First-principles data

| formula | space group | case | theory | remark | result | expt. |
|---|---|---|---|---|---|---|
| PtS | P42/mmc | - | MGGAC | - | calculated smallest direct gap 1.238 eV | optical gap = 0.8 eV (300 K, direct) |
| Ba3Sc4O9 | R-3 | - | r²SCAN | - | electron effective mass 1.81 m_e | - |
| Au₂Ni₄MnMgN₂ | I4/mmm, No. 139 | -2% biaxial strain parallel to (100) | r²SCAN | not the ground state; without LO-TO splitting | highest zone-center phonon 691 cm-1 | - |
| Co₃RhFe₂Ga₂ intermetallic | Fmmm, No. 69 | - | r²SCAN | - | formation energy -0.28 eV/atom | - |
| CdI2-type ZrTe₂ | - | +3% [112̄0] uniaxial strain | r2SCAN+D3(BJ) | - | volume 31.3 Å³/atom | - |
| CaMgAgAu intermetallic | Cm, No. 8 | - | HSE06 | - | calculated band gap 0.00 eV | - |
| HfPtAg₂ intermetallic | I4/mmm, No. 139 | - | optB86b-vdW | - | density of states within about 0.2 eV of the Fermi level 0.481 states/eV per atom; mean Fermi velocity 4.003 10⁵ m/s | - |
| Y2Fe4Si3Ge | Amm2 | -2.4% biaxial strain in the (001) plane | r²SCAN | - | volume 14.6 Å³/atom | - |
| ZnCaOS | P6₃mc, No. 186 | -0.75% [112̄0] uniaxial strain | HSE06 | - | calculated band gap 4.05 eV | unstrained ZnCaOS (hexagonal, P63mc): band gap = 3.7 eV |
| barium gallium oxide (BaGa₂O₄) | C2, No. 5 | - | r²SCAN | - | mean electronic relative permittivity 3.226; long-wavelength refractive index (mean over directions) 1.796 | - |
| ordered Mg₀.₆Zn₀.₄Se | I4̄m2, No. 119 | - | r²SCAN | - | volume 24.8 Å³/atom | - |
| NbWMo2Si8 | P4/mmm | - | HSE06 | - | bulk modulus 220 GPa | - |
| wolframite-type MoMgO₄ | P2/c, No. 13 | at a pressure of 6 GPa | HSE06 | - | volume 10.4 Å³/atom | MoMgO4 (C2/m) at ambient pressure: volume = 13.23 Å³/atom (293 K, diffraction) |
| MoPd₄ intermetallic | R3̄m, No. 166 | biaxially strained by +1.5% in the (0001) plane, cell otherwise fixed | r²SCAN | - | mean distance to the nearest neighbour 2.762 Å; shortest distance from Mo to its first shell of neighbours 2.734 Å; longest distance from Mo to its first shell of neighbours 2.805 Å | - |
| ordered In₀.₅Al₁.₅O₃ | Cm, No. 8 | - | PBEsol | - | electron effective mass 0.34 m_e | - |
| Ca₂AsN₃ | Cmc2₁, No. 36 | - | PET-OMat-S (machine-learned potential) | - | volume 15.5 Å³/atom | - |